According to LDA, ordered Sc4ZrZn0.5Hg0.5 [I4/mmm, #139] (uniaxial [110] strain of +2%) has a N(E) within ~0.4 eV of EF of 1.322 states/eV per atom, a strain energy per atom of 2.343 meV per atom and a tension-positive uniaxial stress of 1.453 GPa.
At the HISS level, ZrSc [Pmma, #51] (3/3 superlattice) shows a N(E) within ~0.4 eV of EF of 0.816 states/eV per atom.
According to r²SCAN+D3(BJ), CdI2-type ZrTe2 has a N(E) within ~0.4 eV of EF of 0.244 states/eV per atom.
According to GGA-PBEsol, DyTi2Co2 [Fmmm, #69] has a N(E) within ~0.4 eV of EF of 1.779 states/eV per atom, a spin polarisation of the electronic states near the Fermi level of -52.67 % and a maximum spin magnetic moment on a single atom of 4.781 μ_B.
According to r²SCAN, Co3NiSi8 [Pm-3m, #221] (ε_biax = +3% in the (110) plane) has a N(E) within ~0.4 eV of EF of 0.287 states/eV per atom, a strain energy per atom of 20.91 meV per atom and an average of the two in-plane principal stresses (tension taken as positive) of 8.465 GPa.
According to optB86b-vdW, Zn3Al [P-1, #2] has a N(E) within ~0.4 eV of EF of 0.285 states/eV per atom.
According to BEEF-vdW, NbPtMo2S8 [P-6m2, #187] has a N(E) within ~0.4 eV of EF of 0.411 states/eV per atom.
At the r²SCAN+rVV10 level, CoNi5Al2 [I4/mmm, #139] shows a N(E) within ~0.4 eV of EF of 0.670 states/eV per atom, a spin polarisation of the electronic states near the Fermi level of -59.38 %, a maximum spin magnetic moment on a single atom of 1.679 μ_B and an excess enthalpy over a mechanical mixture of Pm-3m Ni3Al and Pm-3m Co3Al of 18.56 meV per atom.
According to GGA-PBEsol, Ti2CoGa3 [P4/mmm] has a N(E) within ~0.4 eV of EF of 0.733 states/eV per atom, a spin polarisation of the electronic states near the Fermi level of -4.36 %, a Γ-point frequency of the computational cell's topmost phonon branch of 303.7 1/cm and a maximum spin magnetic moment on a single atom of 0.378 μ_B.
When CoPd (alloy, Fm-3m) is measured, the ordered moment is 2 μB (for Co, neutron diffuse scattering). At the GGA-PBEsol level, L10 CoPd shows a N(E) within ~0.4 eV of EF of 1.216 states/eV per atom, a spin polarisation of the electronic states near the Fermi level of -72.42 %, a Γ-point frequency of the computational cell's topmost phonon branch of 272.7 1/cm and a maximum spin magnetic moment on a single atom of 1.903 μ_B.
According to TM, HfMoGa [P4/nmm, #129] has a N(E) within ~0.4 eV of EF of 0.427 states/eV per atom.
At the GGA-PBEsol level, La2MgZnN [P4/mmm, #123] shows a N(E) within ~0.4 eV of EF of 0.678 states/eV per atom, a G_VRH of 42.89 GPa, a Hill Young's modulus EH of 107.3 GPa, a c11 of 148.4 GPa, a c12 of 28.83 GPa and a c13 of 46.12 GPa.
According to HSE, Ti4ZnCoN2 [Amm2, #38] has a N(E) within ~0.4 eV of EF of 0.413 states/eV per atom and a Γ-point frequency of the computational cell's topmost phonon branch of 626.1 1/cm.
At the GGA-PBEsol level, ordered Zr2Ge0.5Si0.5 [I422, #97] shows a N(E) within ~0.4 eV of EF of 0.588 states/eV per atom and a Γ-point frequency of the computational cell's topmost phonon branch of 326.3 1/cm.
At the HSE level, AuNa3 [I4/mmm, #139] shows a N(E) within ~0.4 eV of EF of 0.266 states/eV per atom.
According to GGA-PBEsol, TiPd3Si8 [Pm-3m, #221] has a N(E) within ~0.4 eV of EF of 0.403 states/eV per atom, a c11 of 128.7 GPa, a c12 of 129.5 GPa and a c44 of 3.39 GPa.
At the vdW-DF-cx level, MoIr3Al2 [P4/mmm, #123] shows a N(E) within ~0.4 eV of EF of 0.349 states/eV per atom.
According to TPSS, ordered Ta1.5Nb0.5HfC3 [P3m1, #156] has a N(E) within ~0.4 eV of EF of 0.294 states/eV per atom.
According to GGA-PBEsol, La2MnO4 [I4/mmm, #139] has a N(E) within ~0.4 eV of EF of 0.203 states/eV per atom and a maximum spin magnetic moment on a single atom of 2.478 μ_B.
According to optB88-vdW, InGa5NPBi4 [Pmm2, #25] has a N(E) within ~0.4 eV of EF of 0.151 states/eV per atom.
At the r²SCAN+SOC level, Ba6NaCd2In3 [Immm, #71] shows a N(E) within ~0.4 eV of EF of 0.782 states/eV per atom.
According to optB88-vdW, La6BiO12 [R-3, #148] has a N(E) within ~0.4 eV of EF of 0.887 states/eV per atom.
According to LDA, CrAl5 [P6322] has a N(E) within ~0.4 eV of EF of 0.291 states/eV per atom.
At the AM05 level, Sc2ZrPdPt2 [C2/c] (+2% biaxial strain in the (001) plane) shows a N(E) within ~0.4 eV of EF of 0.542 states/eV per atom.
In the lab, unstrained CrAu4 (Au4X structure, I4/m) shows an ordered moment of 3.2 μB (for Cr, literature magnetic measurement). According to vdW-DF-C09, CrAu4 [C2/m, #12] (ε_biax = +1.5% in the (001) plane) has a N(E) within ~0.4 eV of EF of 0.447 states/eV per atom and a maximum spin magnetic moment on a single atom of 3.548 μ_B.
According to rev-vdW-DF2, Se [I4/mmm] has a N(E) within ~0.4 eV of EF of 0.616 states/eV per atom and a Γ-point frequency of the computational cell's topmost phonon branch of 307.5 1/cm.
According to HSE, YbPtSb [F-43m, #216] has a N(E) within ~0.4 eV of EF of 1.528 states/eV per atom.
According to GGA-PBEsol, Ag10InSn [C2/m, #12] (+3% (001) biaxial strain, out-of-plane dimension fixed) has a N(E) within ~0.4 eV of EF of 0.278 states/eV per atom, a strain energy per atom of 19.68 meV per atom and an average of the two in-plane principal stresses (tension taken as positive) of 5.465 GPa.
According to r²SCAN, ordered WRu3Al0.5Ga1.5 [I4mm, #107] has a N(E) within ~0.4 eV of EF of 0.517 states/eV per atom and a Γ-point frequency of the computational cell's topmost phonon branch of 324.8 1/cm.
At the r²SCAN level, Ru5Co [P4/mmm] shows a N(E) within ~0.4 eV of EF of 1.095 states/eV per atom and a Γ-point frequency of the computational cell's topmost phonon branch of 257.7 1/cm.
At the BEEF-vdW level, Ba4Pt2ZnCuSb4 [Imm2, #44] shows a N(E) within ~0.4 eV of EF of 0.256 states/eV per atom.
According to HISS, Mo3AlCN [P-3m1, #164] has a N(E) within ~0.4 eV of EF of 0.541 states/eV per atom.